At the r²SCAN+rVV10 level, monoclinic SnMo2ZrTe8 (space group P2/m) (P = 4 GPa) shows a volume of 26.1 Å³/atom.
At the r2SCAN level, tetragonal InPt6Co (space group P4/mmm) (-1% equibiaxial strain in (001)) (remark: not the ground state) shows a volume of 15.3 Å³/atom.
At the PBEsol level, rhombohedral Sn2InCuO6 (space group R3) shows a density of states within about 0.2 eV of the Fermi level of 0.722 states/eV per atom.
At the r2SCAN level, orthorhombic Cu6Ni5Mn (space group Immm) (remark: doubtful) shows a shear modulus (Hill average) of 65.26 GPa, a Young's modulus (Hill average) of 174.5 GPa, a Poisson's ratio (Hill average) of 0.337, a longitudinal speed of sound in a polycrystal of 5.428 km/s, a transverse speed of sound in a polycrystal of 2.691 km/s and an elastic Debye temperature of 401.9 K.
At the PET-OMAD-S (machine-learned potential) level, hexagonal InAu2Sb2 (space group P6_3/mmc) shows an elastic constant C11 of 91.89 GPa, an elastic constant C12 of 80.81 GPa, an elastic constant C13 of 65.69 GPa, an elastic constant C33 of 107.2 GPa and an elastic constant C44 of -1.76 GPa.
According to PET-OMat-S (machine-learned potential), ScTaZr6 (space group P-6m2) (remark: without LO-TO splitting) has a top optical phonon of 208 cm-1.
At the PET-OMat-S (machine-learned potential) level, rhombohedral In3Zn3Ag2 (space group R32) (in the Ag2Zn3Al3 lattice) shows a bulk modulus of 145 GPa.
According to r2SCAN, MgRh4Al3 (space group Cmmm) has an energy of formation of -1.07 eV/atom.
At the HSE06 level, tetragonal RhRb2CsO4 (space group I-4m2) (-3% uniaxial deformation along [001]) shows a mean transverse strain of 0.517 %.
According to PET-OMat-S (machine-learned potential), Zr3B2 (space group P4/mbm) has a lowest optical phonon at the zone centre (negative if imaginary) of 83.00 cm⁻¹.
At the BLYP level, Ti3HfC3 (space group Cmcm) (remark: doubtful: it includes the strain energy of another functional's geometry) shows an energy of formation of -0.89 eV/atom.
According to r2SCAN, trigonal Zn2Au2Ba3P4 (space group P-3m1) (P = 8 GPa) has a change in volume of -9.411 %.
According to PBEsol, trigonal InPd6Gd2 (space group P-3m1) has a bulk modulus of 120 GPa.
As measured, unstrained FeCuS2 (chalcopyrite, I-42d) has an ordered moment of 3.8 μB (for Fe). At the PBEsol level, tetragonal FeCuS2 (space group I-4) (+4.5% uniaxial deformation along [001]) shows a density of states within about 0.2 eV of the Fermi level of 0.349 states/eV per atom, a largest spin moment on one atom of 2.782 μB, an energy relative to the unstrained cell of 4.441 meV/atom and a uniaxial stress, positive in tension of 1.958 GPa.
At the B3PW91 level, trigonal ordered Ga0.5Al0.5Se0.875S0.125 (space group P3m1) shows a calculated band gap of 2.35 eV.
According to HSE06, orthorhombic Sr3As2 (space group Immm) (remark: doubtful: it includes the strain energy of another functional's geometry) has an energy relative to the P-3m1 structure of 65.92 meV/atom.
Experimentally, unstrained CsBi4Te6 (C2/m) has a band gap of 0.1 eV (approximate value). According to HSEsol, CsBi4Te6 (space group C2/m) (+2% biaxial strain in the (100) plane) has a calculated band gap of 0.79 eV.
At the rSCAN level, CrH3 (space group Pm-3m) shows a net moment of 0.66 μB/atom.
At the r²SCAN+D3(BJ) level, monoclinic VCaI4 (space group P2/m) shows a volume of 36.2 Å³/atom.
At the r2SCAN level, MgZn6S6Se (space group R3m) shows a volume of 20.4 Å³/atom.
Experimentally, Lu2S3 (R-3c) has a band gap of 3.44 eV (295 K, optical absorption edge). According to N12-SX, rhombohedral Lu2S3 (space group R-3m) has a calculated band gap of 2.97 eV.
Experimentally, unstrained Nb2O5 (I4/mmm) has a volume of 14.29 Å³/atom (diffraction). According to r²SCAN+SOC, M-Nb2O5 (space group I4/mmm) (+2% uniaxial deformation along [110]) has a volume of 14.4 Å³/atom.
At the PBEsol level, orthorhombic Hg2MgPb3Te6 (space group Cmmm) (P = 2 GPa) shows a density of states within about 0.4 eV of the Fermi level of 0.287 states/eV per atom.
At the PBEsol level, monoclinic Pt3SnTe8 (space group P2/m) shows a density of states within about 0.4 eV of the Fermi level of 0.382 states/eV per atom and an energy relative to the P-3m1 order of 7.201 meV/atom.
At the r2SCAN level, rhombohedral Mg3BeS2Se2 (space group R3m) shows a mean electron mass of 0.27 m_e.
According to PBEsol, orthorhombic MgAg7 (space group Fmmm) has an energy of formation of -0.09 eV/atom.
According to rev-vdW-DF2, monoclinic TiSeS4 (space group P2/m) (biaxially strained by -3.6% in the (100) plane, cell otherwise fixed) has an onset of strong absorption (10 per μm) of 0.918 eV, a reflectance at 589 nm of 43.18 %, a refractive index at 589 nm of 3.774, an extinction coefficient at 589 nm of 1.944, a refractive index at 193 nm of 0.724 and an extinction coefficient at 193 nm of 1.930.
According to PBEsol+DMFT, orthorhombic SnFeMn (space group Pnma) has a largest lasting moment of a d shell in the paramagnet of 3.271 μB and a largest instantaneous moment of a d shell of 3.474 μB.
At the LDA level, orthorhombic ordered In0.25Al0.75P0.75Sb0.25 (space group Pmm2) shows a calculated band gap of 0.85 eV.
According to N12, orthorhombic IrRu5 (space group Cmmm) (in the Fe5Ir lattice) has a calculated band gap of 0.00 eV.
At the PET-MAD-S 1.6+D3(BJ) (machine-learned potential) level, triclinic C6H22Br4N2Sn (space group P-1) shows a volume of 11.3 Å³/atom.
According to HSE06, Au5Ag4Bi (space group P3m1) (remark: doubtful: it includes the strain energy of another functional's geometry) has an energy of formation of 0.13 eV/atom.